At the DFT-r2SCAN level, Nb₃O₇F (Cmmm, no. 65) shows a volume of 14.2 Å³ per atom.

At the r2SCAN+rVV10 level, SrCaAsBr (R3m, no. 160) shows a volume of 30.2 Å³ per atom.

At the DFT-r2SCAN level, Ba₄GeN₄ (P1̄, no. 2) shows a volume of 20.8 Å³ per atom.

At the DFT-r2SCAN level, Na₄PdGeO₆ (C2, no. 5) shows a volume of 10.7 Å³ per atom.

At the r2SCAN+rVV10 level, C3H4N3ORbS3 (P-1) shows a volume of 13.9 Å³ per atom. As measured, it has a volume of 14.56 Å³/atom (299 K, diffraction).

At the DFT-r2SCAN level, BaCu3In3 (Pmmn) shows a volume of 21.3 Å³ per atom.

According to r2SCAN+rVV10, C₈H₅BrN₂S (P1̄, no. 2) has a volume of 11.6 Å³ per atom. In the lab, it shows a volume of 12.42 Å³/atom (291 K, diffraction).

According to r2SCAN+U, TiVO4 (Pm) has a volume of 11.3 Å³ per atom.

At the r2SCAN+rVV10 level, Ag₃SAt (P2₁, no. 4) shows a volume of 24.8 Å³ per atom.

According to r2SCAN+rVV10, Cs₅AgI₄ (I4/mmm, no. 139) has a volume of 55.8 Å³ per atom.

At the r2SCAN+rVV10 level, C₉H₁₂N₂O₃S (P1̄, no. 2) shows a volume of 9.4 Å³ per atom.

At the r2SCAN+rVV10 level, CaAg₂GeBr₆ (C2/c, no. 15) shows a volume of 29.2 Å³ per atom.

According to DFT-r2SCAN, Ti₃Co₂Zn (P4/mmm, no. 123) has a volume of 14.0 Å³ per atom.

At the r2SCAN+rVV10 level, Sc(ClO₄)₂(OH)·H₂O (P2₁/c, no. 14) shows a volume of 11.5 Å³ per atom.

At the DFT-r2SCAN level, Sr₃Mg₂Ga₄ (C2/m, no. 12) shows a volume of 27.1 Å³ per atom.

At the DFT-r2SCAN level, Ba2InHfO6 (Fm-3m) shows a volume of 14.9 Å³ per atom.

At the r2SCAN+rVV10 level, RbNaZrTe3 (C2/c) shows a volume of 36.9 Å³ per atom.

At the DFT-r2SCAN level, Mg₃Ir₅Si₂ (P4/mbm, no. 127) shows a volume of 15.0 Å³ per atom.

At the DFT-r2SCAN level, Ti₆PdSb₂ (P6̄2m, no. 189) shows a volume of 18.0 Å³ per atom.

According to DFT-r2SCAN, CaIn₄Ga₂ (Cmmm, no. 65) has a volume of 24.7 Å³ per atom.

At the r2SCAN+U level, ZnMnRuO₆ (P4₂nm, no. 102) shows a volume of 10.1 Å³ per atom.

According to DFT-r2SCAN, Na₉Sn₄ (P6₃/mmc, no. 194) has a volume of 27.9 Å³ per atom. Measurements on Na9Sn4 (Cmcm) find a volume of 28.99 Å³/atom (diffraction).

At the DFT-r2SCAN level, Zr₂CoNiIr₂Al₂ (P4̄m2, no. 115) shows a volume of 15.1 Å³ per atom.

According to r2SCAN+U, LiFeF₄ (C2/c, no. 15) has a volume of 13.5 Å³ per atom.